## K2TeBr6 (space group P21/c), I substituting for Br (site 2 of 3), 1 in 24
HSE results
theoretical largest spacing between adjacent energy levels near the Fermi level: 3.006 eV
theoretical energy separation between the highest filled and lowest empty states: 3.006 eV
expt.: undoped K2TeBr6 (P21/c): optical gap 2.17 eV (optical)

## SC16 GaAs, Mo incorporated on the Ga sublattice, 1 in 16
HSE results
remark: doubtful: the moment doesn't fit the electron count, so bands are partly filled on this k-mesh
theoretical largest spacing between adjacent energy levels near the Fermi level: 0.463 eV
theoretical energy separation between the highest filled and lowest empty states: 0.000 eV
net μ_spin per cell: 2.75 Bohr magnetons
largest local spin magnetic moment μ_spin: 2.254 Bohr magnetons
expt.: undoped GaAs (phase not stated): band gap 1.43 eV (near room temperature)

## Sr2LaSbO6 (space group #14), neutral Sr vacancy, 40-atom cell
DSH results
theoretical largest spacing between adjacent energy levels near the Fermi level: 4.119 eV
theoretical energy separation between the highest filled and lowest empty states: 2.308 eV
net μ_spin per cell: 2 Bohr magnetons
largest local spin magnetic moment μ_spin: 0.795 Bohr magnetons

## ordered MoSSe0.5Te0.5 (space group #160), neutral Mo on the S site (site 2 of 2), 24-atom cell
DFT-LDA results
theoretical largest spacing between adjacent energy levels near the Fermi level: 0.329 eV
theoretical energy separation between the highest filled and lowest empty states: 0.000 eV

## YAlO3 (space group Pnma), Se substituting for Al, 1 in 8
HSE results
theoretical largest spacing between adjacent energy levels near the Fermi level: 2.037 eV
theoretical energy separation between the highest filled and lowest empty states: 2.037 eV
net μ_spin per cell: 1 Bohr magnetons
largest local spin magnetic moment μ_spin: 0.348 Bohr magnetons

## Sr2AgCuAs2 (space group P-6m2)
HSE results
theoretical largest spacing between adjacent energy levels near the Fermi level: 0.607 eV
theoretical energy separation between the highest filled and lowest empty states: 0.607 eV

## Na2In2SiS6 (space group Cc), neutral In-on-Na antisite (5-fold site), 44-atom cell
HSE results
theoretical largest spacing between adjacent energy levels near the Fermi level: 2.312 eV
theoretical energy separation between the highest filled and lowest empty states: 2.312 eV
expt.: undoped Na2In2SiS6 (monoclinic, Cc): band gap 3.27 eV

## CdZn5SSe5 (space group #156), neutral Zn vacancy (site 5 of 5), 36-atom cell
r²SCAN results
remark: doubtful: the moment doesn't fit the electron count, so bands are partly filled on this k-mesh
theoretical largest spacing between adjacent energy levels near the Fermi level: 1.613 eV
theoretical energy separation between the highest filled and lowest empty states: 0.000 eV

## InGa3Se3S, neutral S vacancy in a sheet, 48-atom cell
HSE results
theoretical largest spacing between adjacent energy levels near the Fermi level: 1.464 eV
theoretical energy separation between the highest filled and lowest empty states: 1.464 eV

## MgY2SiO6 (space group #148), neutral Mg vacancy, 40-atom cell
HSE results
theoretical largest spacing between adjacent energy levels near the Fermi level: 6.340 eV
theoretical energy separation between the highest filled and lowest empty states: 0.293 eV
net μ_spin per cell: 2 Bohr magnetons
largest local spin magnetic moment μ_spin: 0.275 Bohr magnetons

## ordered Cd0.5Hg0.5Se0.5Te0.5 (space group #8), Ag incorporated on the Cd sublattice (site 3 of 3), 11.1% Ag
HSE results
theoretical largest spacing between adjacent energy levels near the Fermi level: 0.325 eV
theoretical energy separation between the highest filled and lowest empty states: 0.000 eV

## Hg2ZnSTe2 (space group #119), Se incorporated on the S sublattice, 1 in 5
HSE12 results
theoretical largest spacing between adjacent energy levels near the Fermi level: 0.798 eV
theoretical energy separation between the highest filled and lowest empty states: 0.798 eV